- PdNi₆Si (No. 123): r²SCAN density ρ 9.12 g/cm3, signed distance to the hull of all other phases (positive above) 84 meV per atom, cohesive energy Ec 4.75 eV per atom, DOS at EF 1.01 per eV per atom
- Ru₂B (No. 187): r²SCAN volume per atom 11.3 Å^3/atom
- AlFe₄Mn (No. 51): r²SCAN total magnetic moment per atom 0.00 μ_B/atom
- Mn₄Y₃CaSrNaK₂O₁₆ (No. 2): HSE06 computed VBM–CBM gap 1.71 eV
- ScInTeO6 (P321): HSE06 computed minimum vertical gap between the valence and conduction bands 4.29 eV, computed E_gap with SO coupling 4.23 eV
- CrB₂ (No. 59): r²SCAN incompressibility 225 GPa [experimental value: CrB2 (P6/mmm): bulk modulus = 240.2 GPa (single crystal, 300 K, rectangular parallelepiped resonance)]
- CdZnGaAlSbAsS2 (P21): r²SCAN formation energy from the elements -0.62 eV per atom
- MoNb₄Ge₃ (No. 140): r²SCAN shear modulus G 106 GPa, Young's modulus of elasticity 270 GPa